Computed values

Compound; Symmetry; System; Theory; Remark; Result; measured
Co₃RuSc₂; R3̄m; -; DFT (r2SCAN); -; formation energy from the elements -0.35 eV atom⁻¹; -
PbZnNa₂SeS₃; Cm; -; DFT (r2SCAN); doubtful; static dielectric constant 8.7; -
Al₄ZnAs₄S; R3m; +2.4% biaxial strain parallel to (0001); HISS; -; calculated VBM–CBM gap 2.54 eV; -
Ni₃Co; I4/mmm; -; DFT (r2SCAN); -; total magnetic moment per atom 0.99 μB/atom; Co0.25Ni0.75 (alloy, fcc, Fm-3m): saturation moment per atom 0.876 μB (298 K)
Cu₃Au; P6₃/mmc; using the PdCu₃ cell parameters; hybrid DFT (HSE06); -; calculated VBM–CBM gap 0.00 eV; unstrained Cu3Au (phase not stated): band gap 0 eV (metallic, no gap)
TiHgCu₂S₄; I4̄2m; -; DFT (r2SCAN); -; formation energy from the elements -0.74 eV atom⁻¹; -
Na₂SiSeO₆; R3; -; DFT (PBEsol); -; static dielectric constant 8.1; -
MgSiO₃; C2/m; -; DFT (PBEsol); without LO-TO splitting; maximum zone-center phonon frequency (no LO-TO splitting) 1025 cm-1; MgSiO3 (R-3): highest zone-centre phonon 802 cm⁻¹ (powder, 293 K, Raman spectroscopy)
Pd₃W; I4/mmm; -; DFT (r2SCAN); -; "bulk resistivity × MFP, basal plane 7.868 10⁻¹⁶ Ω m²; c-axis resistivity–mean free path product 26.96 10⁻¹⁶ Ω m²"; -
PtN₂O₂; R3̄m; -; HSE06+D3; -; calculated VBM–CBM gap 3.36 eV; -
Ti6Ga2N; P-3m1; -; vdW-DF2; -; volume 15.7 A^3/atom; -
Nb6ReAl; Pm-3; -; TASK; -; calculated VBM–CBM gap 0.00 eV; -
Pt₂Mo₂Ti₃Hf; I4mm; under biaxial strain of +2.4% in the (110) plane, other dimensions fixed; vdW-DF2; -; "DOS near EF (about ±0.2 eV) 0.709 states/eV per atom; energy relative to the unstrained structure 19.33 meV atom⁻¹; average in-plane normal stress (+ tensile, − compressive) 7.403 GPa"; -
PtCuY₂; Fm3̄m; -; DFT (LDA); -; formation energy from the elements -0.74 eV atom⁻¹; -
Cd₂MgSeSTe; Cm; -; vdW-DF2; -; average electron effective mass 0.10 m₀; -
B2 GaCo; Pm3̄m; uniaxial strain ε = +2% along [001]; WC; -; calculated VBM–CBM gap 0.00 eV; -
Mo₅NbW₂; C2/m; -; optB86b-vdW; -; calculated VBM–CBM gap 0.00 eV; -
Al2S2BrI; Pmm2; -; HSE06+D3; without LO-TO splitting; maximum zone-center phonon frequency (no LO-TO splitting) 408 cm-1; -
Ga₅N₄Sb; I4̄m2; -; hybrid DFT (HSE06); doubtful; DOS near EF (about ±0.2 eV) 0.154 states/eV per atom; -
BaMgGaSn2; I-4m2; -; optB88-vdW; -; calculated VBM–CBM gap 0.00 eV; -
Al₂In₃N₃P₂; R3m; -; PET-OMat-S (machine-learned potential); -; formation energy from the elements -0.26 eV atom⁻¹; -
Sn₂CdBeSb₂As₂; Fmm2; -; DFT (r2SCAN); -; "mass per unit volume 5.558 g/cc; average distance from each atom to its closest neighbor 2.473 angstrom; cell length a 8.666 angstrom; b lattice parameter 8.676 angstrom; c-axis lattice parameter 11.96 angstrom; avg. NN distance (As) 2.280 angstrom"; -
Zn₅GaAg; P4/mmm; -; DFT (PBEsol); -; min. optical phonon freq. at Γ (imag. as negative) 67.44 cm-1; -
TaTiSi₃C₅; P3m1; -; DFT (LDA); -; volume 11.4 A^3/atom; -
A15 Nb₃Si; Pm3̄n; under biaxial strain of +3% in the (001) plane, other dimensions fixed; rev-vdW-DF2; -; DOS near EF (about ±0.2 eV) 1.362 states/eV per atom; -
AlCu₂Au; Pmmm; -; PET-MAD-S 1.6 (machine-learned potential); -; formation energy from the elements -0.17 eV atom⁻¹; -
CsYO₂; P6₃/mmc; -; LDA+U; -; calculated VBM–CBM gap 1.18 eV; -
KNaSeO₄; I4̄; -; DFT (PBEsol); -; "min. optical phonon freq. at Γ (imag. as negative) 60.81 cm-1; mean clamped-ion dielectric constant 2.091; long-wavelength refractive index n∞ averaged over polarisation directions 1.446; birefringence (ne − no) -0.003"; -
Mg2Zn3O5; I-4m2; -; DFT (PBEsol); -; calculated Eg (direct) 1.334 eV; Zn0.6Mg0.4O (alloy, wurtzite, P63mc): optical gap 4.35 eV (film, 298 K, approximate, excitonic absorption edge, barrier layers, optical transmittance)
Ba2ZnO2BrCl; Cm; -; hybrid DFT (HSE06); -; "highest Gamma-point phonon wavenumber of the calculated cell 694.4 cm-1; alloy formation enthalpy from the C2/m parent compounds Ba₂ZnO₂Cl₂ and Ba₂ZnO₂Br₂ 3.653 meV atom⁻¹"; -
Pd₂La₂SiAs; P6̄m2; -; LAK; -; DOS near EF (about ±0.2 eV) 0.379 states/eV per atom; -
MoZr₂HfN₄; I4/mmm; -; DFT (r2SCAN); -; "mass per unit volume 9.264 g/cc; average distance from each atom to its closest neighbor 2.220 angstrom; cell length a 4.528 angstrom; c-axis lattice parameter 8.970 angstrom; ⟨dNN⟩ (Mo site, 6-fold coordination) 2.279 angstrom"; -